crystal & space group & system & theory & remark & ionization energy [eV] & lab value \\
\hline
CaZnAsH & R-3m & (11-20) surface plane, thickness t = 4.1 Å & r2SCAN & - & 4.7 & - \\
Ag2HgSiSeTe3 & Cm & (010) surface, 8.8 Å film & HSE06 & - & 5.9 & - \\
pyrite-type PbO2 & - & (001) surface plane, thickness t = 8.1 Å & PBEsol+D3(BJ) & - & 7.2 & - \\
SrPO3F & P2_1/c & (001) surface plane, thickness t = 3.4 Å & r2SCAN+D3(BJ)-ATM & - & 6.9 & - \\
CaBiO2I & I4mm & (100) surface plane, thickness t = 4.0 Å & PBEsol & - & 5.8 & - \\
Rb2NaRhBr6 (rubidium sodium rhodium bromide) & P-3m1 & (11-20) surface plane, thickness t = 11.0 Å & HSE06 & - & 6.8 & - \\
MgC2 & - & (110) film, about 14 Å thick, with Si for the outermost C & r2SCAN & - & 5.7 & - \\
PtSe2 (platinum selenide) & R-3m & 2D sheet, 3 monolayers & r2SCAN+rVV10 & - & 5.5 & - \\
In3SeF7 & - & 2D sheet & HSE06 & doubtful & 8.3 & - \\
Mg2SeTe & R-3m & (11-20) surface plane, thickness t = 6.0 Å & SCAN & - & 4.7 & - \\
Ba2PrSbO6 & R-3 & (10-10) surface, 3.5 Å film & r2SCAN & - & 2.4 & - \\
MgZnS2 (magnesium zinc sulfide) & P3m1 & (11-20) surface plane, thickness t = 9.7 Å & PBEsol & - & 6.2 & - \\
Pb2SBr2 & Cmcm & sheet, 2 layers & HSE06 & - & 5.7 & - \\
arsenopyrite-type RhP2 & P21/c & (100) surface, 10.6 Å film & HISS & - & 5.8 & - \\
hexagonal GaP & - & (11-20) surface plane, thickness t = 3.8 Å & PBEsol & - & 5.8 & GaP (F-43m): ionisation energy 6.01 eV \\
zircon-type GdVO4 & - & (100) surface plane, thickness t = 7.2 Å & HSE12s & - & 8.6 & - \\
CdS (cadmium sulfide) & R3m & (11-20) surface plane, thickness t = 4.1 Å & PBEsol & - & 6.0 & CdS (P63mc): ionisation energy 7.26 eV (photoemission) \\
CaHfO3 (calcium hafnium oxide) & R-3 & (11-20) surface plane, thickness t = 8.3 Å & r2SCAN+D3(BJ)-ATM & - & 6.4 & - \\
Sn2O3 (tin oxide) & C2/m & 2D sheet, 2 monolayers & HISS & - & 6.0 & - \\
In4AlAs5 (indium aluminum arsenide) & I-4 & (100) surface plane, thickness t = 14.2 Å & PBEsol & - & 4.7 & - \\
Eu2H3Br & P-3m1 & (11-20) surface plane, thickness t = 5.9 Å & PBEsol & - & 2.0 & - \\
LaAgO (lanthanum silver oxide) & P4/nmm & (100) surface plane, thickness t = 10.0 Å & LDA & - & 2.7 & - \\
Ga4NP2Sb & P3m1 & (11-20) surface, 5.7 Å film & HSE06 & - & 5.4 & - \\
CaI2 (calcium iodide) & R-3m & 2D sheet, 4 monolayers & PBEsol & - & 6.6 & - \\
gamma-InSe & - & 2D sheet, 1 monolayer & PBEsol+D3 & - & 6.0 & - \\
CuBiO2 & C2/m & (010) surface, 5.4 Å film & PBEsol & - & 4.5 & - \\
Rb2PtH6 & Fm-3m & (110) surface, 11.9 Å film & sX-LDA & - & 5.9 & - \\
C3NH5Br & - & 2D sheet & PBEsol & - & 6.8 & - \\
YI3 (yttrium iodide) & - & neutral I vacancy (V_{I}) (2-fold site) in a sheet, supercell of 32 atoms & r2SCAN & - & 4.3 & - \\
RbAg2Cl3 (rubidium silver chloride) & - & (010) slab, thickness t ≈ 8 Å (ordered-cell indices) & HSE06 & - & 6.5 & - \\
GeTe & - & (100) slab, around 12 Å in thickness & HSE06 & doubtful: this k-mesh is coarse for a metal & 4.3 & - \\
Ga4AlN3P2 & C2 & (100) surface, 15.4 Å film & HISS & - & 6.1 & - \\